| Crystal | Symmetry | System | Functional | Result | experimental value |
|---|---|---|---|---|---|
| stishovite (SiO₂) | - | Al substitutional on Si, 12.5% Al doping | PBE | unit cell dimension a 4.259 Å; lattice parameter c 2.712 Å; mean dopant–neighbour distance over the 6 closest atoms 1.875 Å; ΔV_atom/V_atom 1.776 % | - |
| Ag | Fm3̄m, #225 | substitutional Mg, site fraction 1/27 | LDA | unit cell dimension a 4.007 Å; mean dopant–neighbour distance over the 12 closest atoms 2.831 Å; ΔV_atom/V_atom 0.283 % | - |
| Si₃CGe₂ | I4̄m2, #119 | - | PBEsol | unit cell dimension a 3.621 Å; lattice parameter c 15.66 Å | - |
| Hf5Zr2NbN8 | Pm | O substituting for N (site 4 of 8), 12.5% O | PBEsol | unit cell dimension a 6.375 Å; b-axis length 3.175 Å; lattice parameter c 9.536 Å; mean dopant–neighbour distance over the 6 closest atoms 2.328 Å; ΔV_atom/V_atom 0.242 % | - |
| LuAlO3 | R3c | - | PBEsol | unit cell dimension a 5.188 Å; lattice parameter c 12.80 Å | - |
| ferroelectric orthorhombic ZrO₂ | - | F substitutional on O (3-fold site), site fraction 1/16 | r2SCAN | unit cell dimension a 5.285 Å; b-axis length 5.086 Å; lattice parameter c 5.131 Å; mean dopant–neighbour distance over the 3 closest atoms 2.239 Å; ΔV_atom/V_atom 0.850 % | - |
| YTaW4 | F-43m | Zr substituting for Ta, 1 in 4 | PBEsol | unit cell dimension a 7.604 Å; mean dopant–neighbour distance over the 16 closest atoms 3.202 Å; ΔV_atom/V_atom 0.788 % | - |
| ordered GaP₀.₅Sb₀.₅ | P3m1, #156 | - | PBEsol | unit cell dimension a 4.068 Å; lattice parameter c 6.739 Å; density 5.024 g cm⁻³; mean distance to the closest neighbouring atom 2.434 Å; minimum interatomic distance 2.361 Å | - |
| orthorhombic LaScO₃ | - | - | PBEsol | unit cell dimension a 5.773 Å; b-axis length 8.047 Å; lattice parameter c 5.642 Å; density 5.875 g cm⁻³; mean distance to the closest neighbouring atom 2.147 Å; minimum interatomic distance 2.089 Å | a = 5.794, b = 8.095, c = 5.678 Å (295 K, on the paper's own axes), density = 5.786 g/cm³ (perovskite, from unit-cell volume) |
| ZrWGa₆ | C2/m, #12 | Ge substitutional on Ga (next to 8 Ga, 3 W and 1 Zr), 8.33% Ge doping | PBE | unit cell dimension a 9.557 Å; b-axis length 3.944 Å; lattice parameter c 7.652 Å; mean dopant–neighbour distance over the 12 closest atoms 2.856 Å; ΔV_atom/V_atom 0.728 % | - |
| L12 YAl3 | Pm-3m | Zn substituting for Al, 1 in 24 | PBEsol | unit cell dimension a 4.219 Å; mean dopant–neighbour distance over the 12 closest atoms 2.976 Å; ΔV_atom/V_atom -0.158 % | - |
| calcite-type ScBO₃ | - | N substitutional on O, 16.7% N doping | r2SCAN | unit cell dimension a 4.818 Å; lattice parameter c 15.47 Å; ⟨dNN⟩ at the dopant site 1.441 Å; ΔV_atom/V_atom 2.456 % | - |
| LiGaS₂ | R3m, #160 | - | PBEsol | unit cell dimension a 3.791 Å; lattice parameter c 19.26 Å; density 2.926 g cm⁻³; S–neighbour distance averaged over the 4 closest atoms 2.354 Å | LiGaS2 (Pna21): density = 2.94 g/cm³ (calculated X-ray density) |
| Si₄C₃Ge | Amm2, #38 | Sn substitutional on Ge, site fraction 1/4 | r2SCAN | unit cell dimension a 3.154 Å; b-axis length 6.723 Å; lattice parameter c 9.600 Å; mean dopant–neighbour distance over the 4 closest atoms 2.442 Å; ΔV_atom/V_atom 0.960 % | - |
| InSe | Pnnm, #58 | - | PBEsol | unit cell dimension a 4.464 Å; b-axis length 11.06 Å; lattice parameter c 4.134 Å; density 6.306 g cm⁻³; mean distance to the closest neighbouring atom 2.646 Å; minimum interatomic distance 2.646 Å | InSe (phase not stated): density = 5.55 g/cm³ |
| Hf3S4Se2 | C2/m | - | PBE+D3(BJ) | unit cell dimension a 13.38 Å; b-axis length 3.645 Å; lattice parameter c 8.628 Å; density 6.713 g cm⁻³; mean distance to the closest neighbouring atom 2.561 Å; interaxial angle β in the conventional cell 105.0 deg | - |
| NiCu₂Al | R3̄m, #166 | - | PBEsol | unit cell dimension a 2.608 Å; lattice parameter c 24.34 Å; density 7.392 g cm⁻³; mean distance to the closest neighbouring atom 2.506 Å; minimum interatomic distance 2.486 Å | - |
| Na₂PS₃ | C2/m, #12 | - | PBEsol | unit cell dimension a 6.719 Å; b-axis length 11.11 Å; lattice parameter c 7.506 Å | a = 6.725, b = 11.222, c = 7.542 Å (single crystal, single-crystal X-ray diffraction, on the paper's own axes) |
| MgZrN₂ | R3̄m, #166 | - | PBE | unit cell dimension a 3.220 Å; lattice parameter c 15.43 Å | - |
| MgZnO2 | R-3m | N substituting for O, under +2.4% of biaxial strain in the (0001) plane ({111} on the underlying cubic axes), 1 in 14 | PBEsol | unit cell dimension a 3.079 Å; lattice parameter c 14.37 Å; mean dopant–neighbour distance over the 6 closest atoms 2.135 Å; ΔV_atom/V_atom -0.217 % | - |
| InGaSb2 | Pmn21 | - | PBE | unit cell dimension a 4.541 Å; b-axis length 9.118 Å; lattice parameter c 6.408 Å; density 5.358 g cm⁻³; mean distance to the closest neighbouring atom 2.732 Å; In–neighbour distance averaged over the 4 closest atoms 2.856 Å | - |
| RuCoNi | P2₁/m, #11 | - | PBEsol | unit cell dimension a 4.346 Å; b-axis length 2.556 Å; lattice parameter c 6.172 Å; density 10.60 g cm⁻³; mean distance to the closest neighbouring atom 2.482 Å; interaxial angle β in the conventional cell 90.24 deg | - |
| GeSi3 | P3m1 | Sb substituting for Si (site 8 of 9), 1 in 27 | PBEsol | unit cell dimension a 3.885 Å; lattice parameter c 19.23 Å; mean dopant–neighbour distance over the 4 closest atoms 2.611 Å; ΔV_atom/V_atom 1.623 % | - |
| CsCl-type LiAg | Pm-3m | - | PBEsol | unit cell dimension a 3.110 Å; density 6.340 g cm⁻³; mean distance to the closest neighbouring atom 2.693 Å; minimum interatomic distance 2.693 Å | a = 3.174 Å (cubic), density = 5.99 g/cm³ (CsCl type) |